Computed values

Calculations on triclinic ZnGa2S2Te2 (P1) with PBEsol (remark: doubtful) yield a reciprocal of the direction-averaged inverse hole effective mass of 0.297 m_0.
With r2SCAN, we obtain for tetragonal Rb2NiBr5 (I4mm) a B0 of 13 GPa.
With HSE06, we obtain for WPd2 (Immm) an atomic volume of 14.7 A^3/atom.
With PBEsol, we obtain for L12 Pt3Ag (Pm-3m) (uniaxial ε_[001] = +1.6%, ε⊥ = 0) an avg. Fermi velocity vF of 4.227 10⁵ m/s, an E(ε) − E(0) of 3.459 meV per atom and a uniaxial stress (tension positive) of 4.491 GPa.
Calculations on orthorhombic CsAu2F3 (Immm) with r2SCAN (remark: doubtful: two programs disagree under PBEsol) yield a lattice parameter c of 15.00 Å.
With r2SCAN, we obtain for trigonal Ga4AlBSb6 (P3m1) a heat of formation of -0.06 eV per atom.
With r2SCAN, we obtain for triclinic Pd2Au8InSn (P-1) a mass per unit volume of 15.81 g cm⁻³, an average nearest-neighbour interatomic distance of 2.812 Å, an a-axis lattice constant of 5.248 Å, a cell length b of 6.306 Å, a lattice parameter c of 7.055 Å and an average distance d_avg from In to the 12 nearest atoms of 2.931 Å.
Calculations on rhombohedral Zn4Se3Te (R3m) with PBEsol yield a reciprocal of the direction-averaged inverse hole effective mass of 0.224 m_0, a G_VRH of 27.30 GPa, an isotropic Young's modulus in the Voigt–Reuss–Hill (VRH) scheme of 71.15 GPa, an elastic modulus C11 of 102.9 GPa and an elastic modulus C12 of 41.30 GPa.
Calculations on orthorhombic Y2Mn2CoNiGe4 (C222) with HISS yield a calculated band gap of 0.00 eV.
Calculations on tetragonal Y3Ru2In (P4/mmm) (+2% equibiaxial strain in (110)) with r2SCAN yield an a-axis lattice constant of 3.469 Å, a lattice parameter c of 11.18 Å, a mass per unit volume of 7.211 g cm⁻³, an average nearest-neighbour interatomic distance of 2.966 Å, a smallest first-neighbour distance of yttrium of 2.880 Å and a longest center-to-vertex distance in the Y coordination polyhedron of 3.469 Å.
Calculations on A15 Ti3Pt (+2% equibiaxial strain in (111)) with LDA yield an atomic volume of 15.3 A^3/atom. In experiments on unstrained Ti3Pt (Pm-3n), the volume is 15.91 Å³/atom (diffraction).
Calculations on PtPbAsO6 (P312) with SG4 yield an atomic volume of 12.7 A^3/atom.
Calculations on orthorhombic CdHg3STe3 (Amm2) with GAM (remark: without LO-TO splitting) yield a top zone-centre optical mode of 178 cm^-1.
Calculations on Ag2CdPbS2Se2 (Fmm2) with r2SCAN yield an a-axis lattice constant of 8.318 Å, a cell length b of 8.535 Å, a lattice parameter c of 12.17 Å, a mass per unit volume of 5.822 g cm⁻³ and an average nearest-neighbour interatomic distance of 2.564 Å.
Calculations on tetragonal CdZn2S3 (I-4m2) (+0.75% equibiaxial strain in (001)) with AM05+U yield a conduction-band effective mass of 0.17 m_0.
Calculations on rhombohedral Cd2Mg2ZnSe5 (R3m) with PET-MAD-S 1.6 (machine-learned potential) yield an elastic modulus C44 of 16.17 GPa, a Poisson's ratio from the Hill-averaged bulk and shear moduli of 0.334, an isotropic aggregate VP of 4.030 km s⁻¹, a polycrystalline transverse sound velocity of 2.012 km s⁻¹ and a Debye temperature derived from elastic moduli of 225.1 K.